Simulation summary

compound  symmetry  system  method  remark  result  measured
TaGa8Te7  C2/m  close pair  rVV10  -  density of electronic states g(E) within roughly 0.4 eV on either side of the Fermi level 0.301 states/eV per atom; E_int of the pair (< 0 for attraction) -3.082 eV  -
GaTi4C2  Cmcm  neutral Ga on the Ti site (14-fold site), 42-atom cell  r2SCAN-L  -  density of electronic states g(E) within roughly 0.4 eV on either side of the Fermi level 0.518 states/eV per atom  -
ScZr4Zn5  P4/mmm  neutral Zn-on-Zr antisite (site 2 of 2), 40-atom cell  vdW-DF-cx  -  density of electronic states g(E) within roughly 0.4 eV on either side of the Fermi level 0.729 states/eV per atom  -
Zn4SrGe3  P4/mmm  Sr-site Hf, 12.5% Hf  r2SCAN meta-GGA  -  density of electronic states g(E) within roughly 0.4 eV on either side of the Fermi level 0.199 states/eV per atom  -
SnNiMn  F-43m  Ni-site Al, 1 in 8  DFT (PBEsol)  doubtful  density of electronic states g(E) within roughly 0.4 eV on either side of the Fermi level 0.483 states/eV per atom  -
TiWZr2Te8  P-1  Zr-site Ta, 1 in 6  HSE06 hybrid DFT  -  density of electronic states g(E) within roughly 0.4 eV on either side of the Fermi level 0.361 states/eV per atom  -
GaCu2Y3Mg3  P31m  neutral Ga on the Y site, 27-atom cell  HSE06 hybrid DFT  -  density of electronic states g(E) within roughly 0.4 eV on either side of the Fermi level 0.532 states/eV per atom  -
Nb3Ir  Pm-3n  Co substituting for Ir, 1 in 8  r2SCAN meta-GGA  -  density of electronic states g(E) within roughly 0.4 eV on either side of the Fermi level 0.724 states/eV per atom  -
Cr4CuZnSe8  F-43m  -  DFT-LDA  -  density of electronic states g(E) within roughly 0.4 eV on either side of the Fermi level 0.336 states/eV per atom; spin polarisation of the electronic states near the Fermi level 58.24 %; highest spin moment of any atom 2.747 μ_B; excess enthalpy over a mechanical mixture of Fd-3m CuCr2Se4 and Fd-3m ZnCr2Se4 4.231 meV atom⁻¹  Cu0.5Zn0.5Cr2Se4 (alloy, Fd-3m): ordered moment 2.49 μB (for Cr, low-temperature neutron diffraction)
Al7Ba2Ge  P-4m2  Al-site Pb (site 3 of 5), 1 in 28  HSE06 hybrid DFT  -  density of electronic states g(E) within roughly 0.4 eV on either side of the Fermi level 0.229 states/eV per atom  -
NiYbC2  Amm2  -  DFT-LDA  -  density of electronic states g(E) within roughly 0.4 eV on either side of the Fermi level 3.440 states/eV per atom; spin polarisation of the electronic states near the Fermi level -5.47 %; highest spin moment of any atom 0.055 μ_B  -
TaHf4Se5Te5  P3m1  neutral F interstitial, 45-atom cell  HSE06+D3(BJ)  doubtful: the cells may differ in a second way, such as a distortion that only some of them made, so their differences needn't come from the stated change  density of electronic states g(E) within roughly 0.4 eV on either side of the Fermi level 0.146 states/eV per atom  -
LaAu2Ge2  P4/nmm  neutral La-on-Au antisite (5-fold site), 30-atom cell  r2SCAN+SOC  -  density of electronic states g(E) within roughly 0.4 eV on either side of the Fermi level 0.360 states/eV per atom  -
CoRhIrTa  P-1  -  optB86b-vdW  -  density of electronic states g(E) within roughly 0.4 eV on either side of the Fermi level 0.712 states/eV per atom  -
ZnTi2N MAX phase  -  Zn-site Si, 12.5% Si  DFT (PBEsol)  -  density of electronic states g(E) within roughly 0.4 eV on either side of the Fermi level 0.492 states/eV per atom  -
La5AuSn2  Pbam  Sb substituting for Sn, 12.5% Sb  DFT (PBEsol)  -  density of electronic states g(E) within roughly 0.4 eV on either side of the Fermi level 1.053 states/eV per atom  -